crystal & symmetry & system & measured & theory & remark & result \\
\hline
MgHgI4 & P-4m2 & - & - & GW (G0W0 from LDA) & - & computed smallest direct gap 2.912 eV \\
MoSeTe & P-6m2 & +1.2% biaxial strain in the (0001) plane & - & LDA & without LO-TO splitting & highest zone-center phonon frequency 331 cm⁻¹ \\
Ge2Si & P3m1 & - & - & PBEsol & - & computed band gap 0.42 eV \\
Mg5CdO6 & Cm & - & - & PBEsol & - & density 3.866 g/cm³; mean distance to the nearest neighbour 2.034 Å; lattice constant a 10.60 Å; lattice constant b 3.545 Å; lattice constant c 7.547 Å; β of the conventional cell 90.84 ° \\
ordered Cd0.25Zn0.75S & Pm & - & Cd0.25Zn0.75S (alloy, P63mc): band gap 3.2 eV (film, optical absorption) & PBE0 & - & computed smallest direct gap 3.449 eV \\
ScB7N8 & Cm & - & - & PBE+D3(BJ) & - & volume 9.4 Å³ per atom \\
ordered Sn0.5Ge0.25Si0.25 & R3m & -3% uniaxial strain along [0001] & - & r2SCAN+D3(BJ) & - & density of states within about 0.2 eV of the Fermi level 0.119 states/eV per atom; energy relative to the unstrained cell 8.562 meV/atom; uniaxial stress, positive in tension -3.252 GPa \\
TbCo4P12 & Im-3 & - & - & PBE & - & formation energy -0.55 eV per atom \\
NiAgCu4Al2 & R3m & -0.8% uniaxial strain along [11-20] & - & PBEsol & - & density of states within about 0.2 eV of the Fermi level 0.305 states/eV per atom; energy relative to the unstrained cell 0.003 meV/atom; uniaxial stress, positive in tension -0.046 GPa \\
ordered In0.5Ga0.5N & P3m1 & - & - & SevenNet-l3i5+D3(BJ) (machine-learned potential) & - & formation energy -0.25 eV per atom \\
wurtzite CdTe & - & -3% biaxial strain in the (0001) plane & unstrained CdTe (zincblende, F-43m): static permittivity 10.2 (300 K) & PBE & doubtful & static dielectric constant 11.9 \\
GaAl2BN4 & Pm & at 3 GPa & - & PBE & - & lattice constant a 4.837 Å; lattice constant b 3.003 Å; lattice constant c 5.250 Å; density 4.148 g/cm³; mean distance to the nearest neighbour 1.742 Å; shortest distance from N to its first shell of neighbours 1.560 Å \\
ZnS & P6_3mc & at 12 GPa, started as wurtzite & - & PET-MAD-S 1.6 (machine-learned potential) & - & enthalpy relative to the R3m structure 3.23 meV/atom \\
Zn2GeSiN4 & P21 & -3% uniaxial strain along [100] & - & PBE & - & lattice constant a 5.236 Å; lattice constant b 5.171 Å; lattice constant c 6.478 Å; density 5.443 g/cm³; mean distance to the nearest neighbour 1.848 Å; shortest distance from Ge to its first shell of neighbours 1.855 Å \\
ordered GaAs0.6Sb0.4 & R3m & +3.6% biaxial strain in the (11-20) plane, other dimensions held & GaAs0.6Sb0.4 (alloy, F-43m): band gap 0.95 eV (298 K, E0 transition; flash-evaporated films and bulk samples, optical measurement) & PBEsol & - & computed band gap 0.00 eV \\
BaPbPI & Pmm2 & at 1.5 GPa & - & HSE06 & - & computed smallest direct gap 1.214 eV \\
ordered InTe0.5S0.5 & Fmmm & +2.4% shear strain between [100] and [010] & - & LDA & - & energy relative to the unstrained cell 0.337 meV/atom; shear stress 0.160 GPa \\
Ca5HfMn4O15 & R-3m & - & - & PBE+U & - & largest spin moment on one atom 2.940 μB \\
ordered Mg0.75Cd0.25O & Pm-3m & - & - & GW (G0W0 from PBEsol) & - & computed band gap 2.85 eV \\
Mg6AuPd & P4/mmm & - & - & PET-OMat-S (machine-learned potential) & without LO-TO splitting & highest zone-center phonon frequency 302 cm⁻¹ \\
Li2SrGa2 & I4/mmm & +3% biaxial strain in the (001) plane & - & LDA & - & density of states within about 0.2 eV of the Fermi level 0.324 states/eV per atom \\
tetragonal SnO & - & -0.8% biaxial strain in the (001) plane & - & PBE+D3(BJ) & - & density of states within about 0.2 eV of the Fermi level 0.048 states/eV per atom; energy relative to the unstrained cell 1.395 meV/atom; mean in-plane stress, positive in tension -1.379 GPa \\
ordered ZnS0.25Se0.5Te0.25 & C2/m & - & - & PBEsol & - & density of states within about 0.2 eV of the Fermi level 0.170 states/eV per atom \\
WS2 & P6_3/mmc & - & band gap 1.4 eV (layered van der Waals crystal, 300 K, ionic liquid-gated ambipolar transistor transfer curves) & r2SCAN+rVV10 & - & computed band gap 1.13 eV \\